Calculated properties

crystal; space group; system; functional; remark; result; experimental value
Au2Al; -; slab model of the (110) surface, about 9 Å thick; SCAN; doubtful; DOS within ~0.2 eV of EF 0.234 states/eV per atom; -
LaFe2AsN(100) surface; Cmcm, orthorhombic; 5.8 Å film; PBEsol; doubtful; γ_surf 1.89 J/m²; -
t-hafnium dioxide(100) surface; -; 3.6 Å film; PBE; -; theoretical band-gap energy 4.00 eV; bulk HfO2 (phase not stated): band gap 5.9 eV
rock-salt lead(II) telluride; Fm-3m, cubic; Br on the Te site, 1 in 16; PBE; doubtful; ΔE_sub -0.48 eV; -
alpha-rhodium sesquioxide(0001) surface; -; 4.7 Å film; RPBE; -; theoretical band-gap energy 0.00 eV; bulk Rh2O3 (I, R-3c): band gap 1.4 eV
FeNiB2; -; (010) film, about 7 Å thick (on the ordered crystal's own axes), with Pd for the outermost Fe; PBE+rVV10L; -; theoretical band-gap energy 0.00 eV; -
Ga (elemental gallium); Cmce, orthorhombic; (010) face, 11.5 Å film; r²SCAN+D3(BJ); -; theoretical band-gap energy 0.00 eV; bulk Ga (Cmce): band gap 0 eV (a metal, no gap)
zinc-blende boron monophosphide; F-43m, cubic; -; PBEsol; -; compression modulus 169 GPa; bulk modulus 173 GPa
HfGeSe3S; -; free-standing 2D crystal; PBE; -; DOS within ~0.4 eV of EF 0.242 states/eV per atom; -
SnGe5; P3m1, trigonal; Ga on the Sn site, 1 in 4; LAK; doubtful: it includes the strain energy of another functional's geometry; ΔE_sub -0.27 eV; -
Y2ScAl5N8; P1, triclinic; -; MACE-MPA-0 (machine-learned potential); -; compression modulus 81 GPa; -
AuAg2(10-11) surface; P-3m1, trigonal; 12.0 Å film; PBE; -; "mean nearest-neighbour distance 2.897 Å; z_max − z_min of the slab's atomic positions 9.628 Å; min. internuclear distance 2.873 Å"; -